* Hf3NbCN2 (I4mm, no. 107): HSE06 volume 13.2 Å³ per atom
* Al2B5N6P (R3m, no. 160), biaxial ε∥ = +1.5%, (0001) plane: r2SCAN volume 8.2 Å³ per atom
* Ti2Nb3N5 (P-6m2, no. 187): PET-OMat-S (machine-learned potential) volume 10.6 Å³ per atom
* BeZn2CdTe4 (P-42m, no. 111): SCAN volume 28.0 Å³ per atom
* NbRu7 (P-6m2, no. 187): r²SCAN+D3(BJ) volume 13.9 Å³ per atom
* Zn4InHg3Al4 (I4mm, no. 107): r2SCAN volume 18.8 Å³ per atom
* Cs3TaO2S2 (Imm2, no. 44): PBEsol volume 35.7 Å³ per atom
* HfTiMnRu (P4mm, no. 99): PBEsol volume 14.7 Å³ per atom
* Mg2ZnCd3O6 (P1): WC volume 14.0 Å³ per atom
* In2AlBN4 (I-4, no. 82), uniaxially strained by +2% along [110]: r2SCAN volume 11.3 Å³ per atom
* Ca3CoC4 (C2/m, no. 12), biaxial ε∥ = -0.5%, (100) plane: PBEsol volume 14.8 Å³ per atom
* Ti6Nb2PdPt3 (I4mm, no. 107): GAM volume 16.5 Å³ per atom
* NbV2In3 (C2/m, no. 12): r²SCAN-L volume 18.1 Å³ per atom
* SnBr2 (C2/m, no. 12), under 6 GPa pressure: r²SCAN+rVV10 volume 26.4 Å³ per atom
* In2BNAs2 (Cm): PET-OMat-S (machine-learned potential) volume 19.1 Å³ per atom
* ScLaAl2Si2 (P-3m1, no. 164): PBEsol volume 19.7 Å³ per atom
* Hf3TiC4 (Pm-3m): LDA volume 11.5 Å³ per atom
* PbGe2SeTe2 (P3m1, no. 156): rVV10 volume 29.8 Å³ per atom
* RbMg4Sb3 (P4/mmm, no. 123): optB86b-vdW volume 30.7 Å³ per atom
* ZrNb3C3 (R3m, no. 160): HSE06 volume 12.8 Å³ per atom
* ordered AuBr0.5I0.5 (P-42_1m, no. 113), under 2 GPa pressure: PET-MAD-S 1.6+D3(BJ) (machine-learned potential) volume 27.3 Å³ per atom
* V2NiSi (P4/mmm, no. 123): r2SCAN volume 12.0 Å³ per atom
* ZnMoN2 (P63/mmc), +0.75% biaxial strain in the (10-10) plane: HSE06 volume 9.8 Å³ per atom
* Hf3ZrGe4Sb4 (I4mm): r²SCAN+SOC volume 20.8 Å³ per atom
* TaAg2Cu3 (P4mm, no. 99): HSEsol+SOC volume 14.3 Å³ per atom
* LiPtAl2 (Fm-3m, no. 225): PET-OMAD-S (machine-learned potential) volume 13.8 Å³ per atom; vs lab value: volume 13.44 Å³/atom (diffraction)
* ordered Cd0.25Hg0.75Se0.75Te0.25 (R3m, no. 160): PBEsol volume 30.1 Å³ per atom
* ZnInPTe (R3m, no. 160): r2SCAN volume 27.1 Å³ per atom
* Ta2AgCu5 (P4/mmm, no. 123): HSE06 volume 13.8 Å³ per atom
* TaMn (Pm-3m, no. 221): PBEsol volume 13.9 Å³ per atom
* ordered Hg0.25Zn0.5Cd0.25S0.25Se0.75 (Cm, no. 8), biaxial ε∥ = -0.75%, (001) plane: BEEF-vdW volume 26.2 Å³ per atom
* AgRu2 (I4/mcm, no. 140): r²SCAN+SOC volume 15.9 Å³ per atom